Computed values

OFR2 gives AuCu2Zn (F222) a volume per atom of 13.3 Å³/atom.
r²SCAN+rVV10 gives Sr₄Mg₃Ag (P4/mmm) a volume per atom of 34.3 Å³/atom.
r2SCAN predicts that Ag₅Cu₄ (P31m) has a volume per atom of 14.9 Å³/atom.
PBEsol gives Ga₂AlP₃ (F222) a volume per atom of 16.0 Å³/atom.
r²SCAN+D3(BJ) predicts that SbSeCl (C2/m) has a volume per atom of 27.5 Å³/atom.
MACE-MPA-0 (machine-learned potential) predicts that TaVCr₄Mo₂ (P4̄m2) has a volume per atom of 13.9 Å³/atom.
r²SCAN+rVV10 predicts that SiSn (Pmna) has a volume per atom of 26.3 Å³/atom.
SevenNet-0 (machine-learned potential) predicts that SrCaAu₂Ga₂ (C2/m) has a volume per atom of 23.9 Å³/atom.
PBEsol gives NbNiGe (Pnma) a volume per atom of 13.9 Å³/atom.
PBEsol predicts that Ca4MoW2SeO16 (P2) has a volume per atom of 12.6 Å³/atom.
HSE06+D3 predicts that TaTe₄I (P1̄) has a volume per atom of 32.6 Å³/atom.
HSE06 predicts that Rh₂NiAl₃ (P4/mmm) has a volume per atom of 12.7 Å³/atom.
r2SCAN predicts that BaSrSnBiO6 (F-43m) has a volume per atom of 15.2 Å³/atom.
r2SCAN predicts that CsLaTe2 (R3m) has a volume per atom of 44.1 Å³/atom.
OFR2 gives LuAlTa2O8 (P2) a volume per atom of 11.3 Å³/atom.
LDA predicts that CsPbBr3 (Cmcm) has a volume per atom of 34.7 Å³/atom. As measured, CsPbBr3 (Pnma) has a volume of 39.66 Å³/atom (293 K, diffraction).
PBEsol gives Rh₄NiSi₂ (R3̄m) a volume per atom of 13.1 Å³/atom.
PET-MAD-S 1.6 (machine-learned potential) gives Ba2SrCa (F-43m) a volume per atom of 55.4 Å³/atom.
HSE06 gives Na₂HOBr (P2₁/m) a volume per atom of 17.0 Å³/atom.
HSE06 gives Ta5W3 (Im-3m) a volume per atom of 17.1 Å³/atom.
r2SCAN gives Cr3MoB4 (Cm) a volume per atom of 8.8 Å³/atom.
PBEsol predicts that Pd₂Sn₂Te₇Se (P1) has a volume per atom of 27.9 Å³/atom.
rev-vdW-DF2 gives α-TiCl₃ (R3̄) a volume per atom of 22.3 Å³/atom. In experiments on it, the volume is 24.04 Å³/atom (diffraction).
SevenNet-l3i5 (machine-learned potential) predicts that Y₅IrZn₄ (P4/mmm) has a volume per atom of 22.4 Å³/atom.